DFT-PBE predicts that ZrSiC2 (space group P3m1) (remark: doubtful: the gap is so narrow that the bands may be inverted) has a hole mass (harmonic mean over directions) of 0.242 m_e.
DFT-r2SCAN predicts that Fe2AlB2 (space group Cmmm) (+1.6% biaxial strain in the (001) plane) has a calculated band gap of 0.00 eV. Measurements on unstrained Fe2AlB2 (Cmmm) find a band gap of 0 eV (metallic, no gap).